{"compound": "Au6CdAs (gold cadmium arsenide)", "space_group": "Pmm2", "method": "r2SCAN", "frequency of the lowest Γ-point optical mode (negative values denote imaginary frequencies) [cm⁻¹]": -65.00}
{"compound": "ZnAg2SnS4 (zinc silver tin sulfide)", "space_group": "I222", "method": "r2SCAN", "ΔH_f [eV per atom]": -0.45}
{"compound": "CdMg3N2O", "space_group": "P4/mmm", "method": "CHGNet 0.3.0 (machine-learned potential)", "VRH shear modulus G [GPa]": 35.85, "Hill-averaged Young's modulus [GPa]": 96.79, "stiffness matrix element C11 [GPa]": 187.5, "stiffness matrix element C12 [GPa]": 45.94, "stiffness matrix element C13 [GPa]": 70.50, "stiffness matrix element C33 [GPa]": 228.8}
{"compound": "GdF3 (gadolinium fluoride)", "space_group": "P6_3/mmc", "method": "r2SCAN", "magnetic moment per atom [μ_B/atom]": 1.75, "experiment": "GdF3 (Pnma): saturation moment per atom = 1.75 μB (powder, 2 K, VSM magnetometry)"}
{"compound": "NaTlBr2Cl2", "space_group": "Cm", "method": "r2SCAN", "remark": "doubtful: it includes the strain energy of another functional's geometry", "ΔH_f [eV per atom]": -1.19}
{"compound": "CsAgRuCl6 (cesium silver ruthenium chloride)", "space_group": "P312", "method": "HLE17", "remark": "doubtful: the cells may be in different spin or electronic states, so their differences needn't come from the stated change", "theoretical band gap [eV]": 0.00}
{"compound": "Na3NbS2Se2", "space_group": "Cmm2", "method": "PET-OMat-S (machine-learned potential)", "VRH shear modulus G [GPa]": 3.33, "Hill-averaged Young's modulus [GPa]": 8.79, "ν_H": 0.320, "polycrystalline longitudinal elastic wave velocity v_l [km/s]": 2.622, "polycrystalline transverse sound velocity [km/s]": 1.350, "elastic Debye temperature θ_D [K]": 127.9}
{"compound": "SnBiTe3 (tin bismuth telluride)", "space_group": "R-3", "method": "PBEsol+D3(BJ)", "cell volume per atom [A^3/atom]": 32.1}
{"compound": "ordered Zr1.5Ti0.5NbGe2", "space_group": "Amm2", "method": "r2SCAN", "theoretical density [g/cm^3]": 7.380, "mean NN distance [angstrom]": 2.632, "cell parameter a [angstrom]": 3.722, "unit-cell parameter b [angstrom]": 9.881, "lattice constant c [angstrom]": 9.765, "mean distance d_avg of the 4 nearest atoms from the Nb site [angstrom]": 2.725}
{"compound": "CaYPTe", "space_group": "R3m", "system": "on the lattice of CaLaPTe", "method": "SevenNet-0 (machine-learned potential)", "stiffness matrix element C44 [GPa]": 23.83, "ν_H": 0.263, "polycrystalline longitudinal elastic wave velocity v_l [km/s]": 4.367, "polycrystalline transverse sound velocity [km/s]": 2.476, "elastic Debye temperature θ_D [K]": 263.5}
{"compound": "STeV", "space_group": "P2/m", "system": "opposite spins on successive (010) layers", "method": "r2SCAN", "density of states within about 0.4 eV of the Fermi energy [states/eV per atom]": 0.585, "spin polarization around the Fermi energy [%]": 3.25, "highest spin magnetic moment among all atomic sites [Bohr magnetons]": 1.252}
{"compound": "intermetallic Ta2TiWCo8", "space_group": "P-4m2", "system": "pressurized to 8 GPa", "method": "PBEsol", "density of states within about 0.4 eV of the Fermi energy [states/eV per atom]": 1.421, "spin polarization around the Fermi energy [%]": -5.30, "highest spin magnetic moment among all atomic sites [Bohr magnetons]": 0.182}